When CoKO₂ in #166 is calculated with PET-MAD-S 1.6+D3(BJ) (machine-learned potential), the average volume per atom is 11 Å³/atom. In experiments on CoKO2 (P4/nmm), the volume is 14.36 Å³/atom (diffraction).

We ran PET-OMAD-S (machine-learned potential) on AsAuCa in #187 and found that its formation energy is -0.8 eV per atom.

We ran DFT-r2SCAN on Bi₂Hg₃KRb₂ in #166 (with the lattice vectors of Rb₂KAu₃Bi₂) and found that its average distance from each atom to its closest neighbor is 3.240 Å and its average distance from the Hg site to its 2 nearest neighbors is 3.074 Å.

When As₄Ga₃In₄Sb₃ in #160 ((0001) biaxial strain, ε = +1%) is calculated with DFT-r2SCAN, the cell parameter a is 4.374 Å, the c lattice constant is 73.78 Å, the density ρ is 5.435 g/cc, the average distance from each atom to its closest neighbor is 2.576 Å, the shortest In–neighbor distance in the first coordination shell is 2.647 Å and the longest In–neighbour distance in the first coordination sphere is 2.840 Å.